Calculated properties

InGaAlP3 (Imm2) was studied in revPBE, where its electron effective mass equals 0.12 m0.
When ZrGeO4 (I41/a) is measured, the bulk modulus is 238 GPa (high-pressure angle-dispersive powder X-ray diffraction). ZrGeO4 (P21/m) was studied in rigid-ion Morse (force field) (remark: doubtful: it relaxed to a cell whose proportions differ from the given one's by over 8%), where its compression modulus equals 151 GPa.
Ga4Al2P3As3 (P3m1) was studied in r2SCAN meta-GGA, where its atomic volume equals 21.5 Å³/atom.
When Se (P3121) is measured, the highest zone-centre phonon is 233 cm⁻¹ (trigonal, vibrational spectroscopy). selenium (P3121) was studied in revPBE+D3(BJ) (remark: without LO-TO splitting), where its top zone-centre optical mode equals 204 1/cm.
Within DFT (PBE), GaAlNSb (P3m1) is found to have a ρ of 5.345 g/cm3, an average nearest-neighbour interatomic distance of 2.275 Å, a unit cell dimension a of 3.160 Å, a lattice constant c of 16.70 Å and a mean N-site bond distance (CN = 4) of 1.933 Å.
Within rev-vdW-DF2, TaMoS2Te2 (P-6m2) (+0.8% uniaxial strain along [0001]) is found to have a DOS near E_F (about ±0.2 eV) of 0.716 states/eV per atom, a strain-induced change in total energy of 0.101 meV/atom and a longitudinal stress in uniaxial tension (+) or compression (−) of 0.359 GPa.
Within DFT (PBE), rock-salt GaP (Fm-3m) is found to have a DOS near E_F (about ±0.2 eV) of 0.523 states/eV per atom and a mean Fermi speed of 8.257 10⁵ m/s.
Within DFT (PBEsol), Mg2Cd4Se3Te3 (P3m1) (-1.6% uniaxial strain along [11-20]) is found to have an electron effective mass of 0.09 m0.